First-principles data

- monoclinic MgBeMn2Te4 (space group Cm, monoclinic): DFT-PBEsol lattice constant a 7.303 Å, lattice constant b 4.280 Å, lattice constant c 14.63 Å, density 4.821 g/cm³, mean distance to the nearest neighbour 2.586 Å, β of the conventional cell 100.1 °
- Ca4TiN4 (space group P-1), -1% uniaxial strain along [001]: DFT-r2SCAN lattice constant a 5.993 Å, lattice constant b 6.044 Å, lattice constant c 8.885 Å, density 3.100 g/cm³, mean distance to the nearest neighbour 2.149 Å, shortest distance from Ti to its first shell of neighbours 1.934 Å; vs expt.: Ca4TiN4 (P-1): a = 5.976, b = 6.013, c = 8.988 Å (crystal structure determination, on the paper's own axes)
- monoclinic CdSn5Te6 (space group C2/m, monoclinic), biaxially strained by +2% in the (001) plane: DFT-r2SCAN lattice constant a 7.892 Å, lattice constant b 13.68 Å, lattice constant c 7.619 Å, density 6.329 g/cm³, mean distance to the nearest neighbour 3.143 Å, shortest distance from Sn to its first shell of neighbours 3.174 Å
- rhombohedral Pd3Te8 (space group R-3, rhombohedral), +2.4% axial strain in the [0001] direction: DFT-r2SCAN lattice constant a 9.426 Å, lattice constant c 11.07 Å, density 7.840 g/cm³, mean distance to the nearest neighbour 2.689 Å, shortest distance from Te to its first shell of neighbours 2.674 Å, mean transverse strain -0.737 %
- monoclinic ZrVSi2O7 (space group C2, monoclinic), non-spin-polarized: DFT-r2SCAN lattice constant a 6.470 Å, lattice constant b 8.000 Å, lattice constant c 4.912 Å, density 4.113 g/cm³, mean distance to the nearest neighbour 1.700 Å
- tetragonal ordered Mg0.5Zn0.5S (space group P-4m2, tetragonal), biaxially strained by +0.75% in the (001) plane: DFT-PBEsol lattice constant a 3.911 Å, lattice constant c 5.479 Å, density 3.048 g/cm³, mean distance to the nearest neighbour 2.366 Å, shortest distance from Zn to its first shell of neighbours 2.344 Å, longest distance from Zn to its first shell of neighbours 2.344 Å
- YScSe2O6F2 (space group Pm), +1.6% biaxial strain in the (010) plane: DFT-r2SCAN lattice constant a 4.321 Å, lattice constant b 6.811 Å, lattice constant c 6.530 Å, density 3.693 g/cm³, mean distance to the nearest neighbour 1.853 Å, shortest distance from Y to its first shell of neighbours 2.156 Å
- monoclinic ZnAl2SnN4 (space group Pm, monoclinic): DFT-r2SCAN lattice constant a 5.283 Å, lattice constant b 3.237 Å, lattice constant c 5.579 Å, density 5.119 g/cm³, mean distance to the nearest neighbour 1.918 Å, β of the conventional cell 90.01 °
- InGa2AlSb4 (space group P-42m): DFT-HSE06 lattice constant a 6.242 Å, lattice constant c 6.254 Å, density 5.235 g/cm³, mean distance to the nearest neighbour 2.691 Å
- CeIrCoSi2 (space group I-4m2): DFT-PBEsol lattice constant a 3.962 Å, lattice constant c 9.971 Å, density 9.496 g/cm³, mean distance to the nearest neighbour 2.490 Å